{"compound": "rhombohedral ordered SnS0.2Te0.8", "space_group": "#166", "system": "at 2 GPa", "method": "N12", "computed band gap [eV]": 0.00}
{"compound": "hexagonal Hf3Ti3CoSeS", "space_group": "#174", "system": "+1.6% biaxial strain in the (0001) plane", "method": "TM", "mean density of states in a window of roughly ±0.2 eV centred on E_F [states/eV per atom]": 0.607}
{"compound": "B5P2AsSb2", "space_group": "Imm2", "method": "DFT-PBEsol", "conduction-band effective mass [mₑ]": 0.38}
{"compound": "ZnTe", "space_group": "F-43m", "system": "+3.38% shear strain between [110] and [001]", "method": "hybrid DFT (HSE06)", "computed band gap [eV]": 2.03, "observed": "unstrained ZnTe (F-43m): band gap 2.39 eV (2 K)"}